{"compound": "tantalum molybdenum carbide (Ta5MoC6)", "space_group": "C2/m, no. 12", "system": "(100) surface, 14.1 Å film", "method": "PBEsol", "E_vac − E_F [eV]": 4.27}
{"compound": "hexagonal gadolinium(III) oxide", "method": "PBEsol", "average volume per atom [Å³ per atom]": 13.9, "experiment": "Gd2O3 (Ia-3): volume = 15.70 Å³/atom (diffraction)"}
{"compound": "Ta-Nb-Ru compound TaNbRu2", "space_group": "P4/mmm, no. 123", "system": "W atom occupying a Ta lattice site (W_Ta), under -0.8% of biaxial strain in the (001) plane, 25% W", "method": "PBEsol", "a [Å]": 3.007, "unit-cell parameter c [Å]": 6.867, "average of the 8 shortest interatomic distances from the doping site [Å]": 2.642, "atomic volume change ΔΩ/Ω_0 [%]": 0.423}
{"compound": "t-tellurium", "system": "(0001) surface, 21.9 Å film", "method": "PBE", "E_vac − E_F [eV]": 4.72, "experiment": "Te (P3121): work function = 4.7 eV (contact potential)"}
{"compound": "hafnium platinum selenide (HfPtSe4)", "space_group": "P-3m1, no. 164", "method": "rev-vdW-DF2", "a [Å]": 3.737, "unit-cell parameter c [Å]": 11.52}
{"compound": "W4S3O5", "space_group": "Cm, no. 8", "system": "atomically thin sheet, 1 layer", "method": "PBE+D3(BJ)", "mean distance to the closest neighbouring atom [Å]": 2.126, "vertical height h between the lowest and highest atoms [Å]": 3.402, "a [Å]": 5.891, "b [Å]": 10.12}
{"compound": "zirconium molybdenum tungsten oxide (Zr2MoWO10)", "space_group": "Cm, no. 8", "method": "r²SCAN", "hole effective mass (harmonic mean over directions) [m_0]": 1.888}
{"compound": "Ni2GeSi", "space_group": "Pmc2_1, no. 26", "method": "LDA", "average volume per atom [Å³ per atom]": 12.2}
{"compound": "ZnWO4 (zinc tungsten oxide)", "space_group": "P2/c, no. 13", "system": "(001) surface, 7.4 Å film", "method": "optB88-vdW", "conduction band minimum below the vacuum level [eV]": 5.76}
{"compound": "tungsten molybdenum telluride (WMoTe4)", "space_group": "Pmma, no. 51", "system": "atomically thin sheet, 1 layer", "method": "r²SCAN+rVV10", "remark": "doubtful: it includes the strain energy of another functional's geometry", "ΔH_f [eV atom⁻¹]": -0.11}
{"compound": "W2Mo2TeS3Se4", "space_group": "Pm, no. 6", "method": "r²SCAN+D3(BJ)", "average volume per atom [Å³ per atom]": 20.1}
{"compound": "PbSi5C6", "space_group": "Cm, no. 8", "system": "P atom occupying a Si lattice site (P_Si) (site 3 of 5), 1 in 10", "method": "LDA", "remark": "doubtful: it includes the strain energy of another functional's geometry", "substitution energy E_sub [eV]": 1.84}
{"compound": "PtSSe", "system": "atomically thin sheet", "method": "HSE06", "remark": "doubtful", "ionization energy [eV]": 6.91}
{"compound": "Zr4CN3", "space_group": "P2/m, no. 10", "system": "Cl atom occupying a N lattice site (Cl_N) (site 1 of 3), 1 in 12", "method": "PET-OMAD-S (machine-learned potential)", "substitution energy E_sub [eV]": 2.45}
{"compound": "W-Pt compound WPt3", "space_group": "I4/mmm, no. 139", "system": "(100) surface, 5.9 Å film", "method": "PBE", "E_vac − E_F [eV]": 5.26}
{"compound": "Rh2SbSe8", "space_group": "P-1, no. 2", "method": "PBEsol", "average volume per atom [Å³ per atom]": 21.0}
{"compound": "theophrastite (H2NiO2)", "system": "atomically thin sheet, 3 layers", "method": "LDA", "hole effective mass (harmonic mean over directions) [m_0]": 1.127, "largest local magnetic moment (spin contribution) [μ_B]": 1.578}
{"compound": "RhNiAl2", "space_group": "P4/mmm", "method": "PBEsol", "a [Å]": 2.930, "unit-cell parameter c [Å]": 5.811}
{"compound": "Ta-Ru-Al compound TaRu2Al", "space_group": "P4/mmm, no. 123", "system": "(110) surface, 8.7 Å film", "method": "PBEsol", "mean distance to the closest neighbouring atom [Å]": 2.591, "separation of the film's two opposite outermost atomic planes [Å]": 6.731, "minimum interatomic distance [Å]": 2.540}
{"compound": "lanthanum rhodium silicide (LaRhSi3)", "space_group": "I4mm, no. 107", "system": "(100) surface, 8.5 Å film", "method": "optB88-vdW", "remark": "doubtful", "average DOS within approximately ±0.2 eV of the Fermi level [states/eV per atom]": 0.483}
{"compound": "tantalum germanide (Ta5Ge3)", "space_group": "Fmmm, no. 69", "system": "neutral Ta vacancy defect (Vac_Ta) (11-fold site), 32-atom cell, Ta-rich", "method": "r²SCAN", "formation enthalpy [eV]": 2.21}
{"compound": "SnPb2SiO8", "space_group": "P2, no. 3", "method": "PBE", "ΔH_f [eV atom⁻¹]": -1.39}
{"compound": "Ga2Sc2P3N", "space_group": "I4/mmm, no. 139", "method": "WC", "remark": "doubtful: the average over energy may be far from the value at the Fermi level itself, and can even change the other way", "average DOS within approximately ±0.4 eV of the Fermi level [states/eV per atom]": 0.222}
{"compound": "SnSi3O8", "space_group": "Cmmm, no. 65", "system": "Ag atom occupying a Si lattice site (Ag_Si) (site 2 of 2), 1 in 6", "method": "LDA", "remark": "doubtful", "total magnetization of the cell [μ_B]": 0.500, "largest local magnetic moment (spin contribution) [μ_B]": 0.167}